Task: estimate the r²SCAN result for BeReN<sub>2</sub> (P6<sub>3</sub>/mmc, hexagonal).
Answer: theoretical VBM–CBM gap 0.0 eV

Q: What does PBEsol give for NaCl-type LiH (-1.2% biaxial strain in the (111) plane)?
A: The cell volume per atom is 8 Å³ per atom.
In the lab, unstrained LiH (Fm-3m) shows a volume of 8.16 Å³/atom (diffraction).

Task: estimate the PBE result for TaNbO5 (Cm) (-0.75% biaxial strain in the (001) plane).
Answer: cell volume per atom 18 Å³ per atom

Task: estimate the PBEsol result for NiMn (R-3m, rhombohedral) (+3% biaxial strain in the (0001) plane).
Answer: theoretical VBM–CBM gap 0.0 eV
When unstrained NiMn (L1_0, P4/mmm) is measured, the band gap is 0 eV (a metal, no gap).

Task: estimate the PBE result for CeNi<sub>4</sub>Al (Cmmm, orthorhombic) (on the lattice of CeNi4Si).
Answer: mean nearest-neighbor separation 2.468 Å and mean bond length between the Al site and its 8 nearest neighbours 2.429 Å

Task: estimate the PBEsol+D3(BJ) result for ordered Ga<sub>0.375</sub>Al<sub>0.625</sub>As (P3m1, trigonal) (P3m1 order with 38% unlike pairs) (remark: doubtful: it includes the strain energy of another functional's geometry).
Answer: total energy with respect to the P3m1 configuration with 25% unlike-atom pairs 0.525 meV/atom

Task: estimate the PBEsol result for ScVCd (I4mm, tetragonal).
Answer: a-axis lattice constant 2.836 Å, lattice parameter c 13.42 Å, ρ 6.410 g cm⁻³ and mean nearest-neighbor separation 2.836 Å

Task: estimate the rigid-ion Morse (force field) result for ordered Sn<sub>0.5</sub>Ge<sub>0.5</sub>O<sub>2</sub> (P321, trigonal).
Answer: cell volume per atom 23 Å³ per atom

Q: What does rigid-ion Morse (force field) give for BaSrTi<sub>2</sub>O<sub>6</sub> (Fm-3m, cubic) (-1% uniaxial strain along [001])?
A: The cell volume per atom is 12 Å³ per atom.

Q: What does PBE+D3(BJ) give for Hf3Ta2S6Se4 (P3m1) (+2.4% biaxial strain in the (0001) plane)?
A: The a-axis lattice constant is 3.629 Å, the lattice parameter c is 29.11 Å, the ρ is 7.032 g cm⁻³, the mean nearest-neighbor separation is 2.562 Å, the shortest S–X distance (X in the first shell) is 2.514 Å and the maximum distance from S to its first-shell neighbors is 2.533 Å.

Q: What does PBE give for a sheet of BiSb3Se2Te4 (+1% uniaxial strain along a shortest lattice vector)?
A: The ionization potential is 5.1 eV.

Q: What does rev-vdW-DF2 give for HfCo<sub>2</sub>Si (P4/mmm, tetragonal) (+1% uniaxial strain along [110])?
A: The density of electronic states g(E) within roughly 0.2 eV on either side of the Fermi level is 0.706 states/eV per atom.